{"formula": "L12-ordered NiPt₃", "case": "-2.4% biaxial strain in the (110) plane", "xc": "MACE-MPA-0 (machine-learned potential)", "average volume per atom [Å3/atom]": 14}
{"formula": "MoSn₂S₆", "sg": "C2/m", "xc": "rev-vdW-DF2", "average volume per atom [Å3/atom]": 22}
{"formula": "Nd₂CuO₄", "sg": "I4/mmm", "case": "+3% uniaxial strain along [100]", "xc": "DFT (PBEsol)", "average volume per atom [Å3/atom]": 13, "expt.": "unstrained Nd2CuO4 (I4/mmm): volume 13.57 Å³/atom (293 K, diffraction)"}
{"formula": "Cr₂OSeI₂", "sg": "Pmm2", "xc": "DFT-LDA", "average volume per atom [Å3/atom]": 22}